{"compound": "FeSnPb", "space_group": "Ima2", "method": "DFT (PBEsol)", "net magnetic moment μ [μB/atom]": 0.57}
{"compound": "FeMnPtPd2Ni3", "space_group": "Pm", "system": "at 3 GPa", "method": "HSE06 hybrid DFT", "remark": "doubtful: the cell isn't fully relaxed", "net magnetic moment μ [μB/atom]": 1.39}
{"compound": "CrP (chromium(III) phosphide)", "space_group": "I4₁md", "system": "in the VP lattice", "method": "HSE06 hybrid DFT", "net magnetic moment μ [μB/atom]": 0.78}
{"compound": "Gd₃AlO", "space_group": "P4̄m2", "method": "HSE06 hybrid DFT", "net magnetic moment μ [μB/atom]": 0.00}
{"compound": "CdI2-type vanadium(IV) telluride", "system": "under biaxial strain of -1.5% in the (0001) plane", "method": "LDA+SOC", "net magnetic moment μ [μB/atom]": 0.12}
{"compound": "Pt3RhCo6", "space_group": "P3m1", "method": "HSE06 hybrid DFT", "net magnetic moment μ [μB/atom]": 1.41}
{"compound": "CrAu₃", "space_group": "Pm3̄m", "system": "under biaxial strain of +1% in the (001) plane", "method": "TM", "net magnetic moment μ [μB/atom]": 1.12}
{"compound": "FeCo₂Sn", "space_group": "P4/mmm", "system": "under biaxial strain of +1.6% in the (001) plane", "method": "DFT-LDA", "net magnetic moment μ [μB/atom]": 1.30, "experimental value": "FeCo2Sn (Fm-3m): saturation moment per atom = 1.295 μB (film, 5 K, magnetometry)"}
{"compound": "Co₂Pd₃Pt₃", "space_group": "Fmmm", "method": "HSE06 hybrid DFT", "remark": "not the ground state", "net magnetic moment μ [μB/atom]": 0.18}
{"compound": "Ni3AgCu2", "space_group": "P3m1", "method": "DFT (PBEsol)", "net magnetic moment μ [μB/atom]": 0.19}
{"compound": "CoC₄N₂H₄I₂", "space_group": "Cmmm", "method": "SOGGA11", "net magnetic moment μ [μB/atom]": 0.08}
{"compound": "NbMoTi2O8", "space_group": "C222", "system": "-4.5% biaxial strain in the (001) plane, other dimensions held", "method": "r2SCAN meta-GGA", "net magnetic moment μ [μB/atom]": 0.24}
{"compound": "MgFePd₆", "space_group": "P4/mmm", "method": "PBEsol+SOC", "net magnetic moment μ [μB/atom]": 0.50}
{"compound": "Fe4Ga", "space_group": "I4/m", "method": "N12", "net magnetic moment μ [μB/atom]": 1.70}
{"compound": "Cr₂NbTe₆", "space_group": "P3̄1m", "method": "DFT (PBEsol)", "remark": "not the ground state", "net magnetic moment μ [μB/atom]": 0.50}
{"compound": "CsFe₂Bi₂", "space_group": "I4/mmm", "method": "r2SCAN meta-GGA", "net magnetic moment μ [μB/atom]": 1.08}